Computed values

[HSE06] trigonal scandium indium nitride (ScIn2N3) (#164), Ti_Sc defect, 1 in 4 (remark: doubtful): calculated largest energy gap near the Fermi level = 1.040 eV
[r2SCAN] enargite-type Cu3PS4: calculated largest energy gap near the Fermi level = 1.387 eV, calculated electronic gap between occupied and empty levels = 1.387 eV
[r2SCAN] monoclinic LaCO (#12), Y_La defect, 1 in 8: calculated largest energy gap near the Fermi level = 3.358 eV, calculated electronic gap between occupied and empty levels = 3.358 eV
[MN12-SX] hexagonal gallium aluminum phosphide (GaAl2P3) (#186), As_P defect (next to 4 Al), 1 in 18: calculated largest energy gap near the Fermi level = 2.180 eV, calculated electronic gap between occupied and empty levels = 2.180 eV
[HSEsol] monoclinic K3SiTe3 (#12), B_Si defect, 1 in 4: calculated largest energy gap near the Fermi level = 1.406 eV, calculated electronic gap between occupied and empty levels = 1.068 eV, total magnetization of the cell = 1 Bohr magnetons, max. atomic spin moment ms = 0.169 Bohr magnetons
[HSE06] orthorhombic indium gallium phosphide (In3Ga2P5) (#44), Cu_i× defect, 30-atom cell: calculated largest energy gap near the Fermi level = 1.521 eV, calculated electronic gap between occupied and empty levels = 0.000 eV
[HSE06] monoclinic In4Ga2P5As (#8): calculated largest energy gap near the Fermi level = 1.402 eV, calculated electronic gap between occupied and empty levels = 1.402 eV
[HSE06] Ga2SeS, As substituting for S in a sheet, 1 in 8: calculated largest energy gap near the Fermi level = 1.574 eV, calculated electronic gap between occupied and empty levels = 0.952 eV, total magnetization of the cell = 1 Bohr magnetons, max. atomic spin moment ms = 0.308 Bohr magnetons
[SCAN0] Ba3Ti2SnO9 (Cmm2), neutral O interstitial, 30-atom cell: calculated largest energy gap near the Fermi level = 5.100 eV, calculated electronic gap between occupied and empty levels = 5.100 eV
[HSE06] CuGa3As2Te2 (P-4m2), S substituting for As, 1 in 8: calculated largest energy gap near the Fermi level = 0.606 eV, calculated electronic gap between occupied and empty levels = 0.000 eV
[HSE06] cubic francium iridium fluoride (Fr3IrF6) (#225), V_Ir× defect, 40-atom cell: calculated largest energy gap near the Fermi level = 2.515 eV, calculated electronic gap between occupied and empty levels = 1.813 eV, total magnetization of the cell = 3 Bohr magnetons, max. atomic spin moment ms = 0.794 Bohr magnetons
[WC] cubic Sc2O3, Sn_Sc defect (site 2 of 2), 1 in 16: calculated largest energy gap near the Fermi level = 2.858 eV, calculated electronic gap between occupied and empty levels = 0.153 eV; vs experiment: undoped Sc2O3 (Ia-3): band gap = 5.9 eV (single crystal)
[HSE06] trigonal cesium thorium chloride (Cs2ThCl6) (#164): calculated largest energy gap near the Fermi level = 6.416 eV, calculated electronic gap between occupied and empty levels = 6.416 eV
[PBEsol] La4N2Se3 (C2/c), Ge substituting for N, 25% Ge: calculated largest energy gap near the Fermi level = 0.547 eV, calculated electronic gap between occupied and empty levels = 0.000 eV
[HSE06] orthorhombic silver tin telluride (Ag2SnTe3) (#43), Cl_Te defect (site 1 of 3), 1 in 12: calculated largest energy gap near the Fermi level = 0.576 eV, calculated electronic gap between occupied and empty levels = 0.000 eV; vs experiment: undoped Ag2SnTe3 (phase not stated): band gap = 0.08 eV (thermal gap, transport)
[HSE06] tetragonal magnesium aluminum selenide (MgAl2Se4) (#121), Te_Se defect, 1 in 20: calculated largest energy gap near the Fermi level = 2.790 eV, calculated electronic gap between occupied and empty levels = 2.790 eV
[PBEsol] trigonal lanthanum yttrium copper oxide (LaYCu2O4) (#164), F_O defect (site 2 of 2), 1 in 16: calculated largest energy gap near the Fermi level = 2.194 eV, calculated electronic gap between occupied and empty levels = 0.000 eV
[HISS] orthorhombic BeSiN2 (#33), Pb_Si defect, 1 in 16: calculated largest energy gap near the Fermi level = 6.059 eV, calculated electronic gap between occupied and empty levels = 6.059 eV
[vdW-DF-cx] monoclinic magnesium cadmium indium oxide (MgCdIn4O8) (#12), O_i× defect, 28-atom cell: calculated largest energy gap near the Fermi level = 0.572 eV, calculated electronic gap between occupied and empty levels = 0.572 eV
[HSE06+D3(BJ)] α-Bi2Se3: calculated largest energy gap near the Fermi level = 0.586 eV, calculated electronic gap between occupied and empty levels = 0.586 eV; vs experiment: band gap = 0.27 eV (tetradymite, 298 K)
[revPBE0] In3AlP3Sb (Pm): calculated largest energy gap near the Fermi level = 1.260 eV, calculated electronic gap between occupied and empty levels = 1.260 eV
[r2SCAN] 4H-Ge (P63/mmc): calculated largest energy gap near the Fermi level = 0.267 eV, calculated electronic gap between occupied and empty levels = 0.267 eV
[HSE06] rhombohedral SrCaSSe (#160): calculated largest energy gap near the Fermi level = 3.130 eV, calculated electronic gap between occupied and empty levels = 3.130 eV
[LDA] monoclinic PtGeS2Se (#12), Ge_Se× defect, 30-atom cell: calculated largest energy gap near the Fermi level = 0.688 eV, calculated electronic gap between occupied and empty levels = 0.688 eV
[GW (G₀W₀@r²SCAN)] diaboleite (H4Pb2CuO4Cl2), Br_Cl defect (1-fold site), 1 in 4: calculated largest energy gap near the Fermi level = 3.466 eV, calculated electronic gap between occupied and empty levels = 3.466 eV
[PBEsol] Al6PAs5 (C222), Sn substituting for As (site 1 of 3), 1 in 10 (remark: doubtful): calculated largest energy gap near the Fermi level = 0.531 eV
[HSE06] Cs4RbCuSb2 (R-3m), neutral Sb vacancy, 32-atom cell: calculated largest energy gap near the Fermi level = 0.783 eV, total magnetization of the cell = 1 Bohr magnetons, max. atomic spin moment ms = 0.059 Bohr magnetons
[GW (G₀W₀@r²SCAN)] beta-Y2Si2O7 (#12), Rh_Y defect, 1 in 6: calculated largest energy gap near the Fermi level = 4.704 eV, calculated electronic gap between occupied and empty levels = 4.704 eV
[HSE06] tetragonal cadmium arsenide (CdAs2) (#98), Pt_Cd defect, 1 in 8: calculated largest energy gap near the Fermi level = 0.701 eV, calculated electronic gap between occupied and empty levels = 0.701 eV; vs experiment: undoped CdAs2 (I4122): band gap = 1.0 eV (298 K)
[mTASK] Ba2BiTaO6 (R-3), Lu substituting for Bi, 1 in 4: calculated largest energy gap near the Fermi level = 3.584 eV, calculated electronic gap between occupied and empty levels = 3.584 eV; vs experiment: Ba2BiTaO6 (R-3): band gap = 3.2 eV (film, 40 nm, optical absorption)
[PBEsol] monoclinic Mg2SnGeN4 (#7), Cu_Mg defect (site 1 of 2), 12.5% Cu: calculated largest energy gap near the Fermi level = 0.930 eV, calculated electronic gap between occupied and empty levels = 0.000 eV
[HSE06] tetragonal magnesium cadmium zinc oxide (Mg2CdZnO4) (#115), Cd_Zn× defect, 32-atom cell: calculated largest energy gap near the Fermi level = 2.858 eV, calculated electronic gap between occupied and empty levels = 2.858 eV